First-principles data

| Formula | Symmetry | Method | Mean atomic volume [Å3/atom] | measured |
|---|---|---|---|---|
| Au-Hf-Al compound Au$_2$HfAl | #225 | r²SCAN+rVV10 | 17.6 | - |
| KB3O5 | P21/c | vdW-DF-cx | 12.1 | - |
| C40 tantalum disilicide | - | HSE06+D3 | 13.8 | volume 14.47 Å³/atom (diffraction) |
| sylvanite (AgAuTe$_4$) | - | LAK | 32.9 | volume 27.76 Å³/atom (diffraction) |